Computed values

When TiSiO4 (space group Cmmm) (+0.5% biaxial strain in the (001) plane) is calculated with DFT-r2SCAN, the volume is 9 Å³/atom.

When In$_{2}$Ga$_{3}$As$_{2}$Sb$_{3}$ (space group Cm) is calculated with PET-OMat-S (machine-learned potential), the volume is 30 Å³/atom.

When PbZrO3 (Pbam) is measured, the volume is 14.25 Å³/atom (300 K, diffraction). When PbZrO$_{3}$ (lead zirconium oxide) (space group Cmcm) is calculated with DFT-PBEsol, the volume is 14 Å³/atom.

We ran PET-OMat-S (machine-learned potential) on PdNi$_{3}$In$_{2}$ (space group P$\bar{6}$m2) (-0.5% (0001) biaxial strain) and found that its volume is 16 Å³/atom.

Measurements on YIn3 (Pm-3m) find a volume of 24.33 Å³/atom (diffraction). We ran DFT-PBEsol on AuCu3-type YIn3 (space group Pm-3m) and found that its volume is 24 Å³/atom.

In the lab, unstrained Ba2In2O5 (Ima2) shows a volume of 16.97 Å³/atom (diffraction). When Ba$_{2}$In$_{2}$O$_{5}$ (barium indium oxide) (space group Ima2) (uniaxial strain ε = +2% along [100]) is calculated with DFT-PBEsol, the volume is 17 Å³/atom.

Measurements on CdTe (F-43m) find a volume of 34.01 Å³/atom (diffraction). When wurtzite cadmium(II) telluride (space group P6$_{3}$mc) is calculated with DFT-PBEsol, the volume is 34 Å³/atom.

We ran SevenNet-0 (machine-learned potential) on Na$_{2}$TaNbO$_{6}$ (space group Pmm2) (under 6 GPa pressure) and found that its volume is 12 Å³/atom.

When MoSnS$_{4}$ (space group Cmmm) (under 2 GPa pressure) is calculated with DFT-PBEsol, the volume is 20 Å³/atom.

Experiment gives unstrained AlCu (C2/m) a volume of 14.03 Å³/atom (diffraction). We ran DFT (LDA) on eta2-AlCu (space group C2/m) (uniaxial strain ε = +2.4% along [001]) and found that its volume is 13 Å³/atom.

We ran rev-vdW-DF2 on MgSn3O4 (space group P4mm) and found that its volume is 18 Å³/atom.

We ran PET-OMat-S (machine-learned potential) on CdZn3Te4 (space group Cm) (-2.25% biaxial strain in the (001) plane) and found that its volume is 30 Å³/atom.